Crystal	Space group	Functional	Result	lab value
tin carbide	R3m, no. 160	rev-vdW-DF2	density 6.241 g/cm³; mean distance to the nearest neighbour 2.169 Å; lattice constant a 3.568 Å; lattice constant c 18.92 Å; mean distance from the Sn site to its 3 nearest neighbours 2.169 Å	-
HS	Fm$\bar{3}$m, no. 225	r2SCAN+rVV10	density 2.862 g/cm³; mean distance to the nearest neighbour 2.125 Å; lattice constant a 4.249 Å; shortest distance from H to another atom 2.125 Å	-
DyTiSi	P4/nmm, no. 129	DFT-PBE	density 6.338 g/cm³; mean distance to the nearest neighbour 2.789 Å; lattice constant a 4.059 Å; lattice constant c 7.584 Å; mean distance from the Dy site to its 9 nearest neighbours 3.162 Å	a = 4.025 Å (powder X-ray diffraction)
lithium cuprate	C2/m, no. 12	DFT (LDA)	density 3.929 g/cm³; mean distance to the nearest neighbour 1.865 Å; lattice constant a 4.701 Å; lattice constant b 8.535 Å; lattice constant c 4.720 Å; β of the conventional cell 102.4 °	Li2CuO2 (Immm): density 3.68 g/cm³ (single crystal, X-ray diffraction)